γ-MnO2 [C2/m], (001) surface, 19.6 Å film by HSE06 hybrid DFT (remark: not the ground state) => theoretical band gap 1.64 eV; vs observed: bulk MnO2 (P42/mnm): band gap 0.26 eV (powder)
tetragonal Ir3 Pt1 [No. 123], Pd_Pt center, sublattice concentration 1/8 by BEEF-vdW => density of states N(E) averaged over approximately EF ± 0.4 eV 1.165 states/eV per atom
orthorhombic Br1 Co1 Te1 [No. 59], sheet, 2-layer slab by PBEsol+SOC => density of states N(E) averaged over approximately EF ± 0.2 eV 0.534 states/eV per atom, maximum site-projected spin moment 0.039 μ_B
tetragonal Pd4 Ru1 Ti3 [No. 123], (110) face, 11.2 Å slab by HSE06 hybrid DFT => density of states N(E) averaged over approximately EF ± 0.2 eV 0.453 states/eV per atom
tetragonal Fe8 Ga1 [No. 139], neutral v_Fe center (8-fold site), 27 atoms/cell by DFT (PBEsol) => density of states N(E) averaged over approximately EF ± 0.4 eV 1.030 states/eV per atom, spin polarisation of the electronic states near the Fermi level 1.65 %, total spin magnetic moment of the cell 48.58 μ_B, maximum site-projected spin moment 2.409 μ_B
cubic Nb3 Rh1 [No. 223], Sc_Nb center, sublattice concentration 1/24 by HSE06 hybrid DFT => density of states N(E) averaged over approximately EF ± 0.4 eV 0.517 states/eV per atom
cubic As1 Mn1 Ru2 [No. 225] by r2SCAN meta-GGA => formation energy -0.23 eV per atom
tetragonal As1 Ca1 P1 Pd2 [No. 107], (100) face, 6.3 Å slab by HSE06 hybrid DFT (remark: doubtful: it includes the strain energy of another functional's geometry) => surface energy 0.93 J/m²
MgZrN2 [Pnma], (001) surface, 11.1 Å film by HISS => theoretical band gap 2.95 eV
orthorhombic Mo1 S6 Se2 Ta3 [No. 44], N_S center (site 2 of 3), sublattice concentration 1/12 by DFT-LDA (remark: doubtful: it includes the strain energy of another functional's geometry) => substitution energy 0.77 eV
monoclinic Cd4 Pd1 Pt6 Y4 Zn1 [No. 8] by DFT (PBEsol) => density of states N(E) averaged over approximately EF ± 0.4 eV 0.436 states/eV per atom, E_mix (ref. Y2Pt3PdCd2 and Y2Pt3ZnCd2, both P3m1) -2.098 meV atom⁻¹
tetragonal Mg1 Rh1 Zr1 [No. 129], (100) face, 9.7 Å slab by HSE12s => density of states N(E) averaged over approximately EF ± 0.2 eV 0.474 states/eV per atom
tetragonal Al3 Ir2 Rh1 [No. 123], neutral v_Rh center, 24 atoms/cell by r²SCAN+SOC => density of states N(E) averaged over approximately EF ± 0.4 eV 0.227 states/eV per atom
AgCu2PS4 [Pmn21], Mo substituting for P, 1 in 4 by HSE06 hybrid DFT => substitution energy 0.13 eV
rhombohedral silver indium telluride [No. 160] by r2SCAN meta-GGA => cell length a 4.617 angstrom, unit-cell edge length c 22.26 angstrom, density 5.794 g/cm3, average nearest-neighbour interatomic distance 2.775 angstrom, Ag–neighbour distance averaged over the 4 closest atoms 2.775 angstrom; vs observed: AgInTe2 (chalcopyrite, I-42d): density 6.12 g/cm³ (X-ray)
Sr2CaAg2Al7 [C2/m], neutral Sr vacancy, 36-atom cell by r2SCAN meta-GGA => density of states N(E) averaged over approximately EF ± 0.4 eV 0.396 states/eV per atom